Computed values

Task: estimate the MACE-MPA-0 (machine-learned potential) result for LiTiPb2O6 in I4/m.
Answer: lowest zone-centre optic mode frequency (negative when imaginary) -192.8 cm⁻¹

Q: What does HSE06 give for hexagonal ordered TiP₀.₅Sb₀.₅ in P6₃/mmc, No. 194?
A: The atomic volume is 17.6 Å³ per atom.

Task: estimate the r2SCAN+rVV10 result for monoclinic AsCoO₄ in C2/m, No. 12.
Answer: formation energy -1.34 eV per atom

Task: estimate the optPBE-vdW result for rhombohedral Br₆Li₂Ru in R-3, No. 148.
Answer: formation energy -1.12 eV per atom

Task: estimate the r2SCAN result for GaB2N2P in P3m1.
Answer: harmonic average of the effective mass of holes over crystal directions 0.370 m0

Task: estimate the HSE06+D3(BJ) result for C2F3N in P21/c (at 1.5 GPa).
Answer: computed min. direct gap 8.615 eV

Q: What does r2SCAN+rVV10 give for trigonal Nb₂Se₈SnV in P3m1, No. 156?
A: The density of states within about 0.4 eV of the Fermi energy is 0.470 states/eV per atom, the spin polarization ratio near the Fermi energy is 34.02 % and the highest spin moment of any atom is 1.460 Bohr magnetons.

Task: estimate the HSE06 result for hexagonal Bi₂Hf₆Sn in P-62m, No. 189 (under uniaxial strain of +3% in the [0001] direction, other dimensions fixed).
Answer: density of states within about 0.2 eV of the Fermi energy 0.299 states/eV per atom

Q: What does PBEsol+SOC give for fct CoPt (under uniaxial strain of +1% in the [001] direction, other dimensions fixed)?
A: The computed bandgap is 0.00 eV.
Experimentally, unstrained CoPt (phase not stated) has a band gap of 0 eV (metallic, no gap).

Task: estimate the PBEsol result for Ta3Ti2W3 in Immm (-0.8% uniaxial strain along [001]).
Answer: density of states within about 0.2 eV of the Fermi energy 1.092 states/eV per atom, E(ε) − E(0) 0.693 meV/atom and uniaxial tensile stress (negative in compression) -1.536 GPa

Q: What does PBEsol+D3(BJ) give for rhombohedral Sb₂Se₂Te in R-3m, No. 166?
A: The atomic volume is 27.1 Å³ per atom.
In experiments on Sb2Se2Te (R3m), the volume is 28.79 Å³/atom (diffraction).

Q: What does SevenNet-l3i5 (machine-learned potential) give for rhombohedral Co₄Cu₃ in R-3m, No. 166?
A: The G_Hill is 63.86 GPa, the polycrystalline Young's modulus (Hill) is 173.8 GPa, the C11 is 300.2 GPa, the C12 is 157.2 GPa, the C13 is 142.4 GPa and the C33 is 394.8 GPa.

Task: estimate the SOGGA result for Mg2SiO4 in P-3m1.
Answer: computed bandgap 4.65 eV
In experiments on Mg2SiO4 (forsterite, Pnma), the optical gap is 7.5 eV (single crystal, onset of absorption, possibly excitonic, band gap may be higher, optical transmission).

Task: estimate the LDA result for beta-brass (CuZn) (-1.5% (111) biaxial strain) (remark: without LO-TO splitting).
Answer: highest-frequency Γ mode without LO–TO splitting 257 cm⁻¹

Task: estimate the PBEsol result for hexagonal AuPd₅Sn₃ in P6₃/mcm, No. 193.
Answer: formation energy -0.50 eV per atom

Task: estimate the PET-OMat-S (machine-learned potential) result for orthorhombic ordered Sc₀.₆₂₅Ga₀.₃₇₅N in Cmm2, No. 35 (remark: without LO-TO splitting).
Answer: highest-frequency Γ mode without LO–TO splitting 666 cm⁻¹

Task: estimate the LDA result for trigonal Ag₃IrPt₄ in P3m1, No. 156.
Answer: density of states within about 0.2 eV of the Fermi energy 1.218 states/eV per atom

Task: estimate the HSE03 result for triclinic C₆H₆GaIO₂ in P-1, No. 2.
Answer: conduction-band effective mass 2.62 m0

Task: estimate the PBEsol+D3(BJ) result for trigonal Ba₂CaS₃ in P-3m1, No. 164 (in the Ba₂SrS₃ lattice).
Answer: computed min. direct gap 2.422 eV

Q: What does r2SCAN+rVV10 give for orthorhombic CdNi₂ in Pnma, No. 62?
A: The formation energy is 0.15 eV per atom.

Task: estimate the LAK result for hexagonal close-packed aluminum (+3.6% [0001]/[11-20] shear strain).
Answer: density of states within about 0.2 eV of the Fermi energy 0.378 states/eV per atom and average electron speed at the Fermi level 15.02 10⁵ m/s

Q: What does HSE06 give for orthorhombic MnO₆Pt₃ in Cmmm, No. 65 (remark: not the ground state)?
A: The computed bandgap is 1.25 eV.

Q: What does MACE-MPA-0 (machine-learned potential) give for CdHgZnSe3 in P3m1?
A: The B0 is 43 GPa.

Task: estimate the revPBE0 result for C4H5ClN2O4 in P21/c (at 1.5 GPa).
Answer: computed min. direct gap 5.598 eV

Task: estimate the HSE06 result for tetragonal La₆Se₂Sn₃ in I4/mmm, No. 139.
Answer: computed bandgap 0.00 eV

Task: estimate the HSE06 result for CuAlW2O8 in P-3m1.
Answer: formation energy -2.05 eV per atom

Q: What does HSEsol give for orthorhombic BSiTi₃ in Cmcm, No. 63 (under 4 GPa)?
A: The density of states within about 0.2 eV of the Fermi energy is 0.455 states/eV per atom.

Q: What does HSE06 give for tetragonal MnNa₂Se₄Sn in I-4, No. 82?
A: The magnetic moment is 0.00 μB/atom.

Q: What does r2SCAN give for tetragonal Fe₂Ni₂Pd₅Si in P4/mmm, No. 123?
A: The computed bandgap is 0.00 eV.

Q: What does HSE06 give for triclinic C₄H₁₂I₄N₂ in P-1, No. 2 (under 6 GPa) (remark: without LO-TO splitting)?
A: The highest-frequency Γ mode without LO–TO splitting is 3287 cm⁻¹.

Task: estimate the HSE06 result for ScZrTaO6 in P42nm (at 15 GPa).
Answer: computed min. direct gap 4.857 eV

Task: estimate the r2SCAN result for cubic Ni₇Zn in Fm-3m, No. 225 (remark: doubtful).
Answer: atomic volume 10.8 Å³ per atom